First-principles data

formula; symmetry; system; theory; remark; result; observed
Cu4 Si1; I4/m; +1.5% uniaxial strain parallel to [001]; HISS; -; calculated band-gap energy 0.00 eV; -
Al1 La1 Si1; P6₃/mmc; -; DFT (PBEsol); -; heat of formation -0.68 eV per atom; -
CuAl5; P2/m; -; DFT (LDA); -; DOS within ~0.2 eV of EF 0.375 states/eV per atom; -
Ca4 Ir1 La4 Ru1; I4/mmm; (001)-plane biaxial strain: +1%; mBEEF; -; DOS within ~0.2 eV of EF 0.759 states/eV per atom; -
Al1 Br4 Cu1; I4̄; using the CuAlCl₄ cell parameters; DFT (PBEsol); -; "mean NN distance 2.321 Å; mean bond length between the Br site and its 2 nearest neighbours 2.348 Å"; -
Al3 Cu1 Fe1 Ru1; I4/mmm; -; DFT (PBEsol); -; "longitudinal sound speed in the polycrystalline material 6.761 km s⁻¹; transverse acoustic velocity vT in polycrystalline form 3.815 km s⁻¹; θD^el 543.7 K"; -
ordered AlP₀.₅As₀.₅; P3m1; under an applied pressure of 2 GPa; DFT (r2SCAN); -; cell volume per atom 21.2 Å3/atom; -
Bi1 F4 Li1; I4₁/amd; -; hybrid DFT (HSE06); -; "calculated Eg^dir 6.283 eV; harmonic average of the effective mass of holes over crystal directions 3.166 m0"; -
Cd5S4Te; R3m; -; PBE0; -; calculated band-gap energy 1.29 eV; CdS0.8Te0.2 (alloy, wurtzite, P63mc): optical gap = 2.0 eV (film, direct allowed transition, optical transmission)
Ba2 Bi1 Nb1 O6; R3̄; -; r2SCAN+D3(BJ)-ATM; without LO-TO splitting; top zone-centre optical mode 758 cm^-1; -
Se2 V3; I4/mmm; -; r2SCAN+rVV10; -; lowest zone-center optical phonon frequency (negative if imaginary) 56.95 cm^-1; -
Ca1 Mg1 Se2; P4/mmm; -; DD-RSH-CAM; -; calculated Eg^dir 2.491 eV; -
ScNi4Cu; F-43m; at 4 GPa; DFT (PBEsol); without LO-TO splitting; top zone-centre optical mode 423 cm^-1; -
Pb6 S1 Se3 Te2; C2/m; -; hybrid DFT (HSE06); doubtful: it includes the strain energy of another functional's geometry; heat of formation -0.53 eV per atom; -
Li1 Rh1 S2; R3̄m; -; SCAN; doubtful: it includes the strain energy of another functional's geometry; heat of formation -0.96 eV per atom; -
Bi1 Cs1 S2; R3m; -; evGW0@r2SCAN; -; calculated band-gap energy 2.11 eV; Bi1 Cs1 S2 (β, CsSbS2 type, P21/c): band gap = 1.43 eV
LaYPt2; Amm2; -; DFT (PBEsol); -; heat of formation -1.15 eV per atom; -
Eu1 H1 O1; R3̄m; (0001)-plane biaxial strain: -3%; DFT (r2SCAN); -; cell volume per atom 13.0 Å3/atom; -
In2 Se1; P3̄m1; -; MACE-MPA-0 (machine-learned potential); without LO-TO splitting; top zone-centre optical mode 100 cm^-1; -
Na1 Sb1 Te2; P4mm; -; DFT (r2SCAN); -; cell volume per atom 32.3 Å3/atom; -
SnSi2; I-4m2; -; DFT (PBEsol); -; calculated Eg^dir 0.246 eV; -
WC-type ZrS; P6̄m2; (101̄0)-plane biaxial strain: -2%; HISS; -; cell volume per atom 17.1 Å3/atom; unstrained ZrS (P4/nmm): volume = 19.88 Å³/atom (diffraction)
Ag1 La3 Mg2; P4/mmm; -; hybrid DFT (HSE06); -; DOS within ~0.2 eV of EF 0.782 states/eV per atom; -
TiS; Pnma; on the lattice of TiSe; DFT (PBEsol); -; "DOS within ~0.4 eV of EF 0.683 states/eV per atom; highest zone-center phonon frequency of the computed cell 321.4 cm^-1"; -